First-principles data

## Ba4AgHgGeSb (P4/mmm), (101) surface
DFT (r2SCAN) results
specific surface energy: 0.46 J m-2

## Al1 O5 Ta1 Zn1 (No. 9)
DD-r²SCANH with spin-orbit coupling results
energy by which the lowest direct gap exceeds the band gap with the DD-r2SCANH functional: 0.15 eV

## Hf1 O3 Sr1 (No. 62)
hybrid DFT (HSE06) results
calculated minimum direct band gap: 5.86 eV
crystallographic density Dx: 7.64 g/cm³
decomposition energy (negative if stable): -46 meV atom⁻¹
experiment: density = 7.6 g/cm³ (orthorhombic perovskite); Hf1 O3 Sr1 (Pnma): band gap = 6.1 eV (film, spectroscopic ellipsometry)

## Ag3 Lu1 S6 Sc2(11-20) (No. 157)
DFT (r2SCAN) results
specific surface energy: 0.61 J m-2

## La5 O2 Zn2 (No. 46)
r²SCAN+rVV10 results
equilibrium crystal shape (ECS) elongation: 1
particle flatness (Wulff model): 1.04
fraction of the Wulff shape covered by the predominant {hkl} family: 15 %
average surface energy γ_avg of the Wulff particle: 1.00 J m-2
formation energy of a 5 nm nanoparticle: -1.266 eV atom⁻¹
sphericity of the Wulff shape: 0.97

## O5 S1 Te1 (No. 2)
r²SCAN+D4 results
net magnetic moment μ: 0.00 Bohr magnetons per atom

## Zn26SnTe27 (Cm)
the study of doping limits (r²SCAN+rVV10, against HSE06's band edges) results
EC − EF at the n-type doping limit: 1.53 eV

## ZnSnF6 (Fm-3m)
hybrid DFT (HSE06) results
calculated minimum direct band gap: 6.04 eV
bandgap calculated with spin–orbit coupling (SOC): 6.04 eV

## beta-Nb2C (No. 162)
DFT (r2SCAN) results
average volume per atom: 14.1 Å3/atom

## Al12 C3 N8 (No. 160), V_N× defect, under nitrogen-rich conditions
DFT (r2SCAN) results
ΔEf: 4.54 eV

## In2 Se3 (No. 160)
DFT (r2SCAN) results
modulus of rigidity (G): 13 GPa
Young's modulus: 33 GPa

## Co1 N8 Ti7 (No. 225)
DFT (r2SCAN) results
average volume per atom: 9.4 Å3/atom

## Ag1 In2 O4 Rb1 (No. 194)
DFT (r2SCAN) results
average volume per atom: 15.2 Å3/atom

## Ta2MoO6 (P-31m)
r²SCAN+U results
surface V_O formation energy: 5.33 eV

## Hf1 O6 Pb2 Sn1 (No. 146)
a calculation of effective masses (r²SCAN on HSE06's structure, without spin-orbit coupling) results
energy separation to the next band at the valence band maximum: 0.52 eV

## D022 NbNi3
DFT (r2SCAN) results
average vacancy-set energy: 1.73 eV

## Al8 Ni2 Pd5 (No. 166)
DFT (r2SCAN) results
incompressibility: 156 GPa

## Al8 F48 Na1 Rb2 Sc7 (No. 166)
DFT (r2SCAN) results
average volume per atom: 13.9 Å3/atom

## Ti2FeAl3 (P63/mmc)
DFT (r2SCAN) results
average volume per atom: 15.0 Å3/atom

## Ti5Si2Sb2 (Cmce), (100) surface
DFT (r2SCAN) results
specific surface energy: 0.76 J m-2

## Pt5 Si4(011) (No. 11)
DFT (LDA) results
work function φ: 5.14 eV

## Ag6 Au1 Bi5 Cl36 Cs12 (No. 2)
HSEsol results
crystallographic density Dx: 4.33 g/cm³
decomposition energy (negative if stable): 9 meV atom⁻¹

## SrPbGaTaO6 (R3), (01-15) surface
DFT (r2SCAN) results
specific surface energy: 1.05 J m-2

## La1 O4 Sr1 (No. 8)
DFT (r2SCAN) results
incompressibility: 68 GPa